Q: What does rev-vdW-DF2 give for W2S3Se (Cm)?
A: The calculated band gap is 0.99 eV.

Q: What does HSE give for WC-type ZrS (#187)?
A: The calculated band gap is 0.00 eV.
As measured, ZrS (NaCl type, Fm-3m) has a band gap of 0 eV (a metal, no gap).

Q: What does RPBE give for L10 NiFe (#123)?
A: The calculated band gap is 0.00 eV.

Task: estimate the HSE result for SnSi3 (Fmm2).
Answer: calculated band gap 0.61 eV

Task: estimate the GGA-PBEsol result for the (110) face of tetragonal BeZnO₂ (#122) (9.1 Å slab).
Answer: calculated band gap 2.60 eV

Task: estimate the HSE result for a slab model of the (100) surface of YScN₂ (around 8 Å thick, {110} surface in the parent cubic setting).
Answer: calculated band gap 0.78 eV

Q: What does GGA-PBE give for Sn2HfGe3Si2O16 (Pmm2)?
A: The calculated band gap is 1.68 eV.

Task: estimate the GGA-PBE result for a slab model of the (100) surface of InBi (ca. 7 Å thick, outermost bismuth exchanged for phosphorus) (remark: doubtful: the gap is so narrow that the bands may be crossed or inverted).
Answer: calculated band gap 0.07 eV

Q: What does HSE06@PBE give for monoclinic ordered Mg₀.₇₅Cd₀.₂₅F₂ (#10)?
A: The calculated band gap is 6.95 eV.

Q: What does HSE06@PBE give for the (001) face of monoclinic GeSiN₂O (#4) (14.4 Å slab)?
A: The calculated band gap is 4.23 eV.

Q: What does PBE+D3 give for the (001) face of ordoñezite (ZnSb₂O₆) (18.7 Å slab)?
A: The calculated band gap is 0.82 eV.
Experiment gives bulk ZnSb2O6 (P42/mnm) a band gap of 3.35 eV (powder, UV-vis diffuse reflectance).

Task: estimate the GGA-PBE result for cubic ordered TiCoSb₀.₇₅As₀.₂₅ (#215).
Answer: calculated band gap 1.08 eV

Q: What does r²SCAN give for a 2D sheet of trigonal ordered GaSe₀.₅S₀.₅ (#156) (layer number N = 1)?
A: The calculated band gap is 2.70 eV.

Q: What does DFT-LDA give for a 2D sheet of hexagonal TaSSe (#186) (3 layers thick)?
A: The calculated band gap is 0.00 eV.
Experiment gives bulk TaSSe (1T, P-3m1) a band gap of 0 eV (a metal, no gap).

Task: estimate the HSE result for the (10-10) surface of wurtzite BP (P63mc) (11.0 Å film).
Answer: calculated band gap 1.26 eV
In experiments on bulk BP (adamantine, F-43m), the band gap is 2.0 eV (300 K).

Q: What does r²SCAN give for monoclinic Al₃As₂P (#9)?
A: The calculated band gap is 1.81 eV.

Q: What does GGA-PBEsol give for the (111) face of cubic PdAl₂ (#225) (17.2 Å slab)?
A: The calculated band gap is 0.00 eV.

Q: What does HSE06+D3(BJ) give for the (110) surface of chalcopyrite CuGaSe2 (I-42d) (10.0 Å film)?
A: The calculated band gap is 1.90 eV.
Experiment gives bulk CuGaSe2 (chalcopyrite, I-42d) a band gap of 1.68 eV (300 K).

Task: estimate the r2SCAN+D4 result for BiAsSeTe2 (R3m) (remark: doubtful: the gap is so narrow that the bands may be crossed or inverted).
Answer: calculated band gap 0.12 eV

Task: estimate the HSE result for the (001) face of B1 ScN (18.0 Å slab).
Answer: calculated band gap 0.86 eV
In the lab, bulk ScN (Fm-3m) shows a band gap of 0.9 eV.

Task: estimate the r²SCAN result for Ga3AlP2As2 (Cm).
Answer: calculated band gap 1.55 eV

Task: estimate the PBE0@PBE result for LiBiCl4 (C2/m).
Answer: calculated band gap 4.46 eV

Task: estimate the SCAN result for vacancy-ordered double perovskite Rb₂PtI₆.
Answer: calculated band gap 0.55 eV
Measurements on it find a band gap of 1.33 eV (powder).

Q: What does GW (G0W0 from PBEsol) give for YBiV2O8 (I-4m2)?
A: The calculated band gap is 4.44 eV.
Experiment gives Bi0.5Y0.5VO4 (alloy, I41/amd) a band gap of 2.7 eV (diffuse reflectance onset).